According to BEEF-vdW, on RPBE's structures, the (010) surface of BaYGaTaN3 [No. 63] has a ΔE_ads of H* (DFT, BEEF-vdW) of 0.44 eV, a ΔE_ads of O* (DFT, BEEF-vdW) of 0.87 eV and an E_ads(H) − E_ads(O) (BEEF-vdW) of -0.43 eV.

At the r2SCAN level, Y3NbN4 [No. 65] shows a crystal density of 6.48 g/cm^3, an energy above the lowest-energy combination of other phases of 72 meV per atom, an atomization energy per atom of 6.48 eV per atom and a density of states at the Fermi energy of 0.23 per eV per atom.

According to r2SCAN, Ca2CuAu2 [No. 15] has a mean atomic volume of 22.2 Å^3/atom.

According to r2SCAN, the (10-10) surface of BaBPO5 [P3121] has an IE (semilocal DFT) of 7.17 eV and a semilocal EA of 0.77 eV.

According to r2SCAN, Cu2HgGeTe2S2 [No. 42] has a mean atomic volume of 24.1 Å^3/atom.

According to r2SCAN, Pt8Ge5As3Se8 [No. 1] has a crystal density of 10.19 g/cm^3 and an energy above the lowest-energy combination of other phases of 38 meV per atom.

According to r2SCAN, NaNbO3 [Fd-3m] has an E_form of -2.62 eV per atom. When NaNbO3 (orthorhombic perovskite, Pbcm) is measured, the formation enthalpy is -1299 kJ/mol (powder, 298 K, oxide melt solution calorimetry with thermochemical cycle).

At the HSE06 level, CNS2F5 [No. 2] shows a calculated electronic band gap of 4.45 eV.

According to r2SCAN+rVV10, CsGaC9Te2 [P2/m] has a total magnetic moment per atom of 0.00 μ_B/atom.

At the r2SCAN level, Ca3Ni20Ge6 [No. 225] shows an E_form of -0.13 eV per atom.

At the r2SCAN level, Sc3Ir2Au2 [I4/mmm] shows a crystal density of 12.49 g/cm^3, an energy above the lowest-energy combination of other phases of 66 meV per atom, an atomization energy per atom of 5.69 eV per atom and a density of states at the Fermi energy of 0.35 per eV per atom.

According to r2SCAN, Ca2BeN2 [No. 72] has a bulk modulus K of 110 GPa.

According to r2SCAN, TaNbSi [No. 62] has an E_form of -0.59 eV per atom.

At the r2SCAN level, the (001) surface of Ti2AgC [No. 59] shows a molecular H2O adsorption energy (DFT, r2SCAN) of -0.43 eV.

According to r2SCAN, the (0001) surface of Ca5Ta4O15 [No. 164] (remark: perhaps lowered by a distortion) has a surface energy σ of 1.47 J m⁻².

According to HSE06, Cd3BeO4 [No. 218] has a calculated smallest valence-to-conduction band separation at the same k-point of 1.43 eV.

According to r2SCAN, the (010) surface of IrPd4Sb5 [No. 15] has a surface energy σ of 0.74 J m⁻².

According to r2SCAN, BaCaBe4N4 [No. 125] has a G of 69 GPa and an elastic modulus (E) of 172 GPa.

According to a fit to the RPA's screening (on r2SCAN's bands), CaSbBO5 [No. 15] has a screening wavenumber of 1.46 Å⁻¹.

At the r2SCAN+rVV10 level, a neutral vacancy on the tellurium sublattice in InTe-II (Te-rich) shows a formation energy E_f of 1.45 eV.

At the r2SCAN level, ReRh [Pmma] shows a calculated electronic band gap of 0.00 eV.

At the LDA level, the (21-31) surface of LaNi5 [No. 191] shows a work function Φ of 4.19 eV. In experiments on LaNi5 (phase not stated), the work function is 3.47 eV (1200 to 1450 K, thermionic, at maximum emission current, thermionic emission).

According to r2SCAN+U, Sr2Ca3V3O13 [No. 1] has a total magnetic moment per atom of 0.00 μ_B/atom.

At the HSE06 level, Be3Zn5As4I4 [No. 1] shows a calculated smallest valence-to-conduction band separation at the same k-point of 3.01 eV and a calculated electronic band gap E_g with SOC included of 2.84 eV.